cubic Sb2O3: calculated and measured properties

### Volume
| source | value | notes |
|---|---|---|
| PBE | 19.36 Å³/atom | calculated |
| r2SCAN | 18.03 Å³/atom | calculated |
| MACE-MPA-0+D3(BJ) (machine-learned potential) | 17.58 Å³/atom | calculated |
| HSE06 | 19.02 Å³/atom | calculated |
| BEEF-vdW | 20.36 Å³/atom | calculated |
| PBE0 | 18.88 Å³/atom | calculated |
| PBEsol | 16.92 Å³/atom | calculated |
| vdW-DF3-opt2 | 17.25 Å³/atom | calculated |
| LAK | 18.97 Å³/atom | calculated |
| B3LYP | 21.25 Å³/atom | calculated |
| PET-OMATPES (a learned potential that was trained on r2SCAN), at its own relaxed structure and not DFT's | 17.43 Å³/atom | calculated |
| LDA | 16.14 Å³/atom | calculated |
| HSE06+D3 | 16.52 Å³/atom | calculated |
| r2SCAN+rVV10 | 17.08 Å³/atom | calculated |
| expt. | 17.10 Å³/atom | diffraction |
| expt. | 17.17 Å³/atom | diffraction |
| expt. | 17.34 Å³/atom | diffraction |

### Bulk modulus
| source | value | notes |
|---|---|---|
| r2SCAN | 17 GPa | calculated |
| r2SCAN+rVV10 | 25 GPa | calculated |
| expt. | 20 GPa | powder, X-ray diffraction in a diamond anvil cell |

### Static dielectric constant
| source | value | notes |
|---|---|---|
| r2SCANh | 7.8 | calculated |
| r2SCAN+rVV10 | 10 | calculated |
| expt. | 12.8 | senarmontite, at about 2 MHz |

### Lattice constant a
| source | value | notes |
|---|---|---|
| PBE+D3 | 11.11 Å | calculated |
| HSE06 | 11.49 Å | calculated |
| PBEsol | 11.06 Å | calculated |
| LDA | 10.84 Å | calculated |
| PBE | 11.57 Å | calculated |
| BLYP | 12.2 Å | calculated |
| PBE0 | 11.47 Å | calculated |
| MS2 | 11.2 Å | calculated |
| BEEF-vdW | 11.77 Å | calculated |
| r2SCAN | 11.3 Å | calculated |
| vdW-DF2 | 11.69 Å | calculated |
| vdW-DF-cx | 11.05 Å | calculated |
| revPBE | 12.7 Å | calculated |
| AM05 | 11.3 Å | calculated |
| expt. | 11.152 Å | senarmontite, cubic, 299 K |
| expt. | 11.116 Å | diffraction |
| expt. | 11.16 Å | D6_1 (cubic), diffraction |

### Band gap
| source | value | notes |
|---|---|---|
| HSE06 | 4.34 eV | calculated |
| revTPSS | 3.12 eV | calculated |
| BEEF-vdW | 3.58 eV | calculated |
| LAK | 3.74 eV | calculated |
| PBE | 3.45 eV | calculated |
| r2SCAN | 3.67 eV | calculated |
| r2SCAN+D3(BJ) | 3.40 eV | calculated |
| vdW-DF2 | 3.24 eV | calculated |
| HSE06, corrected for spin-orbit coupling | 4.44 eV | calculated |
| AM05 | 3.33 eV | calculated |
| HSE06+D3 | 4.06 eV | calculated |
| PBE0 | 5.25 eV | calculated |
| LDA | 2.94 eV | calculated |
| PBEsol | 2.96 eV | calculated |
| expt. | 4.2 eV | senarmontite |
| expt. | 4.0 eV | optical gap, roughly, for indirect transitions, at an unstated temperature, by optical measurements |

### Density
| source | value | notes |
|---|---|---|
| HSE06+D3 | 5.86 g/cm³ | calculated |
| r2SCAN | 5.37 g/cm³ | calculated |
| r2SCAN+rVV10 | 5.67 g/cm³ | calculated |
| r2SCAN+D3(BJ) | 5.727 g/cm³ | calculated |
| r2SCAN+D3 | 5.63 g/cm³ | calculated |
| r2SCAN+D4 | 5.59 g/cm³ | calculated |
| r2SCANh | 5.36 g/cm³ | calculated |
| PBE | 5 g/cm³ | calculated |
| HSE06 | 5.09 g/cm³ | calculated |
| expt. | 5.5 g/cm³ | senarmontite, single crystal |
| expt. | 5.583 g/cm³ | senarmontite, X-ray |

### Formation energy
| source | value | notes |
|---|---|---|
| HSE06 | -1.279 eV/atom | calculated |
| PBE | -1.276 eV/atom | calculated |
| optB86b-vdW | -1.392 eV/atom | calculated |
| LDA | -1.533 eV/atom | calculated |
| r2SCAN | -1.406 eV/atom | calculated |
| PBE0 | -1.297 eV/atom | calculated |
| MACE-MPA-0 (a learned potential that was trained on PBE), at its own relaxed structure and not DFT's | -1.28 eV/atom | calculated |
| PBEsol | -1.321 eV/atom | calculated |
| HSE06, corrected for spin-orbit coupling | -1.265 eV/atom | calculated |
| rev-vdW-DF2 | -1.466 eV/atom | calculated |
| HSE06+D3 | -1.294 eV/atom | calculated |
| vdW-DF2 | -1.469 eV/atom | calculated |
| r2SCANh | -1.395 eV/atom | calculated |
| LAK | -1.446 eV/atom | calculated |
| expt. | -708.8 kJ/mol, or -1.469 eV/atom | formation enthalpy, cubic, 298 K |
| expt. | -1440 kJ/mol for Sb4O6, or -1.492 eV/atom | formation enthalpy, cubic, single crystal, 298 K |